{"compound": "rhombohedral Bi4Te2Se", "space_group": "R-3m, No. 166", "system": "-0.8% uniaxial strain along [1-100]", "method": "PBE+D3(BJ)", "mean transverse normal strain [%]": 0.276}
{"compound": "MnGe3S2Se2", "space_group": "Imm2", "method": "PBE", "atomic volume [Å³/atom]": 20.8}
{"compound": "TiSnSe2Te2", "system": "two-dimensional crystal", "method": "PBEsol", "electron work function [eV]": 5.16}
{"compound": "tetragonal W-Al compound WAl", "space_group": "P4/mmm, No. 123", "method": "optB88-vdW", "remark": "doubtful: the cell is unstable against strain in DFT", "elastic stiffness c11 [GPa]": 417.9, "elastic stiffness c12 [GPa]": 79.10, "elastic stiffness c13 [GPa]": 116.1, "elastic stiffness c33 [GPa]": 306.2, "elastic stiffness c44 [GPa]": 71.01}
{"compound": "rhombohedral NaWO2 (sodium tungsten oxide)", "space_group": "R-3m, No. 166", "method": "r2SCAN", "ΔH_f [eV per atom]": -1.69}
{"compound": "monoclinic ordered TiTa0.5Nb0.5O4", "space_group": "Pm, No. 6", "system": "+1.6% biaxial strain in the (100) plane", "method": "PBE", "remark": "doubtful", "D(E) averaged from about 0.4 eV below to about 0.4 eV above E_F [states/eV per atom]": 0.494}
{"compound": "HfTiS4", "space_group": "P2/m", "system": "at 1 GPa", "method": "PBE+D3(BJ)", "cell length a [Å]": 5.550, "lattice parameter b [Å]": 3.476, "length of lattice vector c [Å]": 6.011, "density ρ [g/cm^3]": 5.077, "avg. NN distance r_NN [Å]": 2.443, "d_min(Ti–first shell) [Å]": 2.427}
{"compound": "InGa2As3", "space_group": "P3m1", "method": "PBEsol", "remark": "doubtful", "elastic stiffness c44 [GPa]": 30.75, "ν_H": 0.284, "empirically predicted hardness H_V [GPa]": 4.784, "aggregate compressional wave velocity V_P [km s⁻¹]": 4.412, "transverse elastic wave velocity in the polycrystal [km s⁻¹]": 2.421, "Debye temperature (elastic) [K]": 276.6}
{"compound": "tetragonal Ga2AlPAs2", "space_group": "I-4m2, No. 119", "system": "-2.4% biaxial strain in the (100) plane", "method": "r²SCAN+D3(BJ)", "atomic volume [Å³/atom]": 21.1}
{"compound": "orthorhombic ZrPtSi (zirconium platinum silicide)", "space_group": "Pnma, No. 62", "method": "PET-OMat-S (machine-learned potential)", "atomic volume [Å³/atom]": 16.5, "measured": "volume = 16.17 Å³/atom (295 K, diffraction)"}
{"compound": "BaSnS2", "space_group": "P21/c", "method": "r²SCAN+D3(BJ)-ATM", "calculated electronic band gap [eV]": 2.02, "measured": "band gap = 2.4 eV (monoclinic)"}
{"compound": "BiIn3Se2Te4", "system": "sheet", "method": "HSE06", "calculated electronic band gap [eV]": 1.17}
{"compound": "tetragonal Mn-Co-Ni compound MnCoNi6", "space_group": "P4/mmm, No. 123", "system": "-2% uniaxial strain along [110]", "method": "PBEsol", "D(E) averaged from about 0.2 eV below to about 0.2 eV above E_F [states/eV per atom]": 1.170, "near-E_F spin polarization [%]": -59.93, "largest local magnetic moment (spin contribution) [Bohr magnetons]": 3.189, "strain energy E_s [meV per atom]": 4.119, "σ (uniaxial, tension positive) [GPa]": -6.372}
{"compound": "rhombohedral ordered Hf0.8Ti0.2N", "space_group": "R-3m, No. 166", "method": "PBEsol", "ΔH_f [eV per atom]": -1.94}
{"compound": "TaWSe8", "space_group": "P422", "method": "LDA", "atomic volume [Å³/atom]": 21.3}
{"compound": "hexagonal NbSTe", "space_group": "P-6m2, No. 187", "method": "r2SCAN", "D(E) averaged from about 0.2 eV below to about 0.2 eV above E_F [states/eV per atom]": 1.143}
{"compound": "orthorhombic KLaHf2O6 (potassium lanthanum hafnium oxide)", "space_group": "Amm2, No. 38", "method": "PBE", "atomic volume [Å³/atom]": 13.9}
{"compound": "corundum-type Cr2O3", "method": "PBE", "calculated electronic band gap [eV]": 1.59, "measured": "band gap = 3.3 eV (mostly optical)"}
{"compound": "trigonal NbSSe", "space_group": "P-3m1, No. 164", "method": "rev-vdW-DF2", "atomic volume [Å³/atom]": 20.3}
{"compound": "antifluorite Rb2Te", "space_group": "Fm-3m", "method": "LDA", "calculated minimum direct band gap [eV]": 1.969}
{"compound": "orthorhombic W-Ir-Ag compound W2IrAg", "space_group": "Pmm2, No. 25", "system": "at 12 GPa", "method": "optB86b-vdW", "D(E) averaged from about 0.2 eV below to about 0.2 eV above E_F [states/eV per atom]": 0.630, "mean Fermi velocity ⟨v_F⟩ [10⁵ m/s]": 4.088}
{"compound": "monoclinic ordered Ge0.25Si0.75O2", "space_group": "C2/m, No. 12", "method": "rigid-ion Morse (force field)", "bulk modulus K [GPa]": 296}
{"compound": "rhombohedral PbMgSSe", "space_group": "R3m, No. 160", "method": "PBE", "atomic volume [Å³/atom]": 28.2}
{"compound": "trigonal ordered AuGa0.5Al0.5O2", "space_group": "P-3m1, No. 164", "method": "LDA", "remark": "doubtful: it includes the strain energy of another functional's geometry", "ΔH_f [eV per atom]": -1.76}
{"compound": "Al2PAs", "space_group": "Pmn21", "method": "PBE+D3(BJ)", "atomic volume [Å³/atom]": 21.5}
{"compound": "monoclinic GeSi2O6", "space_group": "C2, No. 5", "method": "PBEsol", "mean distance d_avg of the 4 nearest atoms from the Ge site [Å]": 1.740}
{"compound": "vacancy-ordered double perovskite Cs2TeCl6", "system": "+2% biaxial strain in the (001) plane, other dimensions held", "method": "HSE06@PBE", "calculated electronic band gap [eV]": 3.48, "measured": "unstrained Cs2TeCl6 (Fm-3m): optical gap = 3.15 eV (powder, 300 K, UV-vis absorption)"}
{"compound": "orthorhombic ordered Cd0.5Zn0.5Se0.75Te0.25", "space_group": "Pmm2, No. 25", "system": "+3.6% shear strain between [001] and [010]", "method": "GLLB-SC", "calculated minimum direct band gap [eV]": 0.975}
{"compound": "gray antimony (Sb)", "system": "-1% uniaxial strain along [11-20]", "method": "PET-MAD-S 1.6 (machine-learned potential)", "atomic volume [Å³/atom]": 31.6, "measured": "unstrained Sb (R-3m): volume = 29.96 Å³/atom (4 K, diffraction)"}
{"compound": "GeWTe3", "system": "two-dimensional crystal", "method": "PBE", "E_vac − E_VBM [eV]": 4.32}
{"compound": "monoclinic Mo3FeN4 (molybdenum iron nitride)", "space_group": "P2/m, No. 10", "method": "PBE", "calculated electronic band gap [eV]": 0.00}
{"compound": "monoclinic Rh-Co-Al compound Rh3Co2Al5", "space_group": "C2/m, No. 12", "method": "rSCAN", "remark": "doubtful: it includes the strain energy of another functional's geometry", "ΔH_f [eV per atom]": -0.89}